Within HSE06 hybrid DFT, Pb3MgS2Se2 (space group R-3m) (on the lattice of Pb3CdS2Se2) is found to have a computed band gap of 0.9 eV. Ba2LaRuO6 (space group #148) was studied in PBE0 (remark: not the ground state), where its volume equals 16 Å³/atom. In experiments on Ba2LaRuO6 (P-1), the volume is 15.59 Å³/atom (diffraction). HgSnSTe (space group #12) (at the lattice parameters of PbSnSTe) was studied in HSE06 hybrid DFT, where its computed band gap equals 0.0 eV. Within r2SCAN meta-GGA, In2GaN3 (space group #164) is found to have a computed smallest direct gap of 1.065 eV. Within r2SCAN meta-GGA, NbVBr6 (space group #139) is found to have a volume of 35 Å³/atom. NiPt3 (space group #221) (at the lattice parameters of TaPt3) was studied in EAM (force field), where its lowest optical phonon at the zone centre (negative if imaginary) equals 49.12 cm⁻¹. CuAu-ordered CuAlSe2 (space group P-4m2) was studied in rVV10 (remark: without LO-TO splitting), where its highest zone-center phonon frequency equals 353 cm-1. Within DFT (PBEsol), CdCuTeF (space group #129) is found to have a computed band gap of 0.0 eV.